First-principles data

CdHg4SSe4 in #44 was studied in vdW-DF2, where its formation energy equals -0.14 eV per atom.
Ag2CaSe2 in #139 (using the SrAg2Se2 cell parameters) was studied in PBEsol, where its median energy of the optical transitions equals 2.746 eV.
TiHfSi in #189 was studied in r2SCAN, where its formation energy equals -0.80 eV per atom.
SnNi2Sc2 in #71 was studied in r2SCAN, where its formation energy equals -0.59 eV per atom.
Mn3VNb2 in #123 (biaxially strained by +3% in the (110) plane) was studied in r2SCAN, where its strain normal to the (110) plane equals -2.774 %.
Within r2SCAN, ScTeBr in C2/m is found to have a mean electron effective mass of 1.15 electron masses.
Sr2Ba2P2O in #139 was studied in PBEsol, where its elastic Debye temperature equals 284.2 K.
Within rVV10, Sb2Se2S in C2/m is found to have a computed band gap of 0.00 eV. When Sb2Se2S (alloy, Pnma) is measured, the band gap is 1.25 eV (nanostructure, optical absorption).
Within MEAM (force field), Cu3Au-type Ni3Mn (biaxially strained by -0.8% in the (001) plane) is found to have an energy relative to the unstrained cell of 0.970 meV/atom and a mean in-plane stress, positive in tension of -1.744 GPa.
Within PBEsol, L12 CrNi3 in Pm-3m (-1% uniaxial strain along [001]) is found to have a volume of 10.7 Å³ per atom.
silver plumbite (Ag2PbO2) in #15 (biaxially strained by -1.2% in the (010) plane) was studied in r²SCAN+rVV10, where its energy relative to the unstrained cell equals 1.465 meV/atom and its mean in-plane stress, positive in tension equals -1.155 GPa.
Ni2ScP2 in #139 was studied in optPBE-vdW, where its formation energy equals -0.90 eV per atom.
VYN2 in #166 was studied in PBEsol, where its bulk modulus equals 238 GPa.
gadolinium orthogallate (GdGaO3) in #161 was studied in AM05+U+SOC (remark: doubtful: it includes the strain energy of another functional's geometry), where its energy of mixing from Ga2O3 and Gd2O3 in the R-3c structure equals -14.31 meV/atom.
AlInZn3S6 in #160 was studied in r²SCAN+D3(BJ), where its lowest optical phonon at the zone centre (negative if imaginary) equals 33.52 cm⁻¹.
Sn2Ga in #12 was studied in PBEsol, where its formation energy equals 0.03 eV per atom.